| formula | space group | system | experimental value | method | remark | result |
|---|---|---|---|---|---|---|
| In6WO12 | R-3 | - | volume = 12.19 Å³/atom (diffraction) | r2SCANh | - | volume per atom 12 Å³/atom |
| Zn4Sn2O7(O3) | Imm2 | (110) surface | - | DFT-r2SCAN | - | E_surf 0.8 J/m² |
| VTiS3 | R-3, #148 | - | - | DFT-r2SCAN | - | volume per atom 18 Å³/atom |
| ilmenite AgSbO3 | R-3 | - | optical gap = 2.5 eV (at room temperature, by spectroscopic ellipsometry, on a pressed pellet) | DFT-r2SCAN | - | calculated band gap 0.7 eV |
| SiNCl | Pca21, #29 | - | - | HSE06 with spin-orbit coupling | - | direct–fundamental bandgap difference ΔEg in HSE06 with SOC 0.00 eV; overall single-axis fraction of the VBM spin texture (HSE06) 100 %; valley splitting energy at the top of the valence band with the HSE06 hybrid functional 0.000 meV; Rashba-like share of the spin pattern at the bottom of the conduction band (HSE06 hybrid functional) 0.00 %; HSE06 Rashba fraction of the VBM spin texture 50 % |
| Rh2Ni | Immm, #71 | - | - | DFT-r2SCAN | - | ΔEf 0.0 eV per atom |
| TeSe | P1, #1 | - | Se0.5Te0.5 (alloy, P3121): optical gap = 0.75 eV (approximate, nominal composition, optical absorption) | DFT-HSE06 | - | calculated band gap 1.0 eV |
| Pr3ScO6 | R-3 | - | - | Boltzmann equation in r2SCAN | - | proportion of κL due to wave-like phonon tunnelling at 300 K (Boltzmann equation, r2SCAN) 5.35 %; highest-to-lowest directional ratio of lattice thermal conductivity κl at 300 K obtained by solving the BTE with r2SCAN force constants 1.15; smallest principal value of the lattice thermal conductivity tensor at 300 K calculated with the r²SCAN functional 6.79 W/m·K; average phonon broadening relative to mode frequency at 300 K from the BTE with the r2SCAN functional 1.99 %; average lattice thermal conductivity at 300 K from the Boltzmann transport equation with r2SCAN 7.45 W/m·K |
| Sn2CdBeSb4 | I-42m, #121 | - | - | r2SCAN+rVV10 | - | mean free path above which phonons carry half of the heat at 300 K (Boltzmann transport, r²SCAN) 330.7 nm; r2SCAN BTE 4ph share of heat-carrying phonon scattering at T = 300 K 14.0 % |
| Sn2Cd2Sb3P | C2, #5 | - | - | r2SCAN+rVV10 | - | volume per atom 32 Å³/atom |
| Nb4BaK3O12 | Im-3m, #229 | (100) facet | - | r2SCAN+rVV10 | - | E_surf 1.2 J/m² |
| TaMg2N2 | P-3m1, #164 | - | - | r2SCAN+rVV10 | - | elastic shear modulus 83 GPa; modulus of elasticity 210 GPa |
| orpiment (As2S3) | - | - | - | r2SCAN+rVV10, over all directions | - | electron effective mass 1.52 mₑ |
| ZrZnN2 | Pna21, #33 | (110) facet | - | DFT-r2SCAN | may be polar | E_surf 1.7 J/m² |
| GaRhTa | Pnma, #62 | spin-orbit: if heavy | - | the Boltzmann equation for a metal (on r2SCAN's electron-phonon coupling, with PBEsol's spin-orbit correction) | - | intrinsic (phonon-limited) resistivity ρe-ph at T = 300 K (r²SCAN plus SOC correction, if any) 108.17 uOhm cm; phonon-limited resistivity along the most conductive direction at 300 K 100.77 uOhm cm; resistivity anisotropy ρ_max/ρ_min 1.12; electron MFP at 300 K (r²SCAN, incl. SOC correction if any) 1.8 nm; electron transport relaxation time τtr at 300 K (Drude model, r2SCAN, incl. any SOC correction) 5.3 fs; line resistivity at 8 nm linewidth and 300 K (square cross-section, r2SCAN with any spin-orbit coupling correction) 117.2 uOhm cm |
| Ba2CuTeO6 | I4/mmm | temperature: 300, grain: 20 | - | Boltzmann equation in the hybrid HSE06 | - | mean ratio of phonon linewidth to phonon frequency at 300 K from the Boltzmann equation with HSE06 force constants 3.16 %; off-diagonal share of the lattice thermal conductivity at 300 K in an HSE06 BTE calculation 9.19 % |
| Al2GaMn | I4/mmm, #139 | - | - | DFT-r2SCAN | - | ΔEf -0.2 eV per atom |
| Cu2BaO2 | I41/amd, #141 | temperature: 300, mass of: Cu, mass: 16.0 | - | Boltzmann equation in the hybrid HSE06, with Cu's mass set to 16 | - | average lattice thermal conductivity at 300 K from the Boltzmann transport equation (HSE06, mass of one element changed) 3.29 W/m·K; maximum directional κ_lat at T = 300 K from the phonon BTE with HSE06 force constants and an artificial mass for one element 3.94 W/m·K; lattice thermal conductivity along the least conductive direction at 300 K (BTE, HSE06, atomic mass of one element changed) 2.00 W/m·K; HSE06 BTE anisotropy factor of κ_lat (max/min over directions) at T = 300 K with the mass of one atomic species changed 1.97; directionally averaged lattice thermal conductivity of the isotopically pure crystal at 300 K from the Boltzmann transport equation using HSE06, with an altered atomic mass for one element 3.33 W/m·K; average fractional linewidth Γ/ω at T = 300 K from the HSE06 phonon BTE with a fictitious mass for one atomic species 6.26 % |
| NbPtGe | Pnma | - | - | DFT-r2SCAN | - | blueshift of the highest-frequency Raman-active mode under 1% linear compression 14.46 cm⁻¹ |
| LaPtGe | I41md | - | - | Ziman's formula (on r2SCAN's electron-phonon coupling, with PBEsol's spin-orbit correction) | - | relative increase in electron-phonon resistivity with temperature at 300 K in r²SCAN (spin-orbit correction included, if any) 0.344 % per K |
| GaZn2AgTe4 | I-42m, #121 | - | - | AMSET without the carriers' screening of phonons (r2SCAN's bands fitted to HSE06's, with spin-orbit coupling) | - | S (AMSET, p = 10¹⁹ cm⁻³, T = 900 K) 412 μV/K; hole POP scattering rate at 900 K (undoped crystal) 98.5 per ps; ratio of POP to total scattering rate for holes in the pristine crystal at T = 900 K 89 % |
| W13Ti3 | R-3m, #166 | - | - | DFT-r2SCAN | - | D_calc 16.65 g cm⁻³; E_hull (compound itself excluded from the hull) 6 meV per atom; atomization energy per atom 7.43 eV per atom; DOS at EF 0.47 per eV per atom |
| ScCuBaTe3 | Cmcm, #63 | - | - | r2SCAN+rVV10 | - | volume per atom 29 Å³/atom |
| Na2C2O4 | P21/c, #14 | - | - | r2SCAN+rVV10 | - | magnetic moment per atom 0.0 μ_B/atom |